DFT results

Crystal & Symmetry & Case & Functional & Result & observed \\
\hline
Ta$_{2}$Os$_{5}$GeB$_{2}$ & #127 & - & GGA-PBEsol & E$_{f}$ -0.37 eV per atom & - \\
trizinc divanadate (Zn$_{3}$V$_{2}$O$_{8}$) & #14 & - & r²SCAN & net spin moment 0.00 μ_B/atom & - \\
(021)-oriented MnWSb$_{7}$(BF$_{4}$)$_{7}$F$_{36}$ surface & #35 & - & r2SCAN+rVV10 & surface formation energy 0.09 J/m² & - \\
Pb2TiO4 & P42/mbc & (100) surface & r²SCAN & surface formation energy 0.40 J/m² & - \\
mercury niobium nitride Hg$_{3}$Nb$_{13}$N$_{12}$ & #187 & - & r²SCAN & calculated density 9.58 g/cm³; E$_{hull}$ (compound itself excluded from the hull) 71 meV/atom; cohesion energy 6.17 eV per atom; density of states at the Fermi level 0.16 per eV per atom & - \\
MgAu$_{2}$P$_{2}$S$_{6}$ & #5 & - & r2SCANh & atomic volume 23.1 Å^3/atom & - \\
Ca$_{2}$HgGa intermetallic & #11 & (10$\bar{1}$) surface & r²SCAN & r2SCAN-calculated energy of nondissociative adsorption of NH$_{3}$ -0.79 eV & - \\
calcium zirconium nitride CaZrN$_{2}$ & #15 & - & r²SCAN & atomic volume 13.2 Å^3/atom & - \\
ceria (cerium(IV) oxide) & #225 & (111) surface & the study of adsorption in HSE06 (starting from r2SCAN's structures) & H$_{2}$O adsorption energy (HSE06) -0.52 eV & - \\
lithium calcium nitride LiCaN & #62 & (101) surface & r²SCAN & surface formation energy 0.96 J/m² & - \\
indium aluminum nitride InAl$_{2}$N$_{3}$ & #36 & (010) surface & r²SCAN & valence band maximum below the vacuum level 5.54 eV & - \\
Ag3PO4 & P-43n & - & r²SCAN & atomic volume 13.6 Å^3/atom & volume = 13.68 Å³/atom (diffraction) \\
FeNiSn intermetallic & #216 & - & r²SCAN & E$_{f}$ 0.01 eV per atom & - \\
IrSbS & #31 & - & QSGW with the vertex & quasiparticle band gap from QSGW including vertex corrections 0.97 eV; E$_{g}$^dir (QSGW + vertex) 1.59 eV & - \\
calcium yttrium oxide Ca$_{3}$YO$_{4}$ & #221 & - & r²SCAN & bulk modulus 131 GPa & - \\
FeNiGa$_{6}$ intermetallic & #31 & - & r2SCAN+rVV10 & bulk modulus 101 GPa & - \\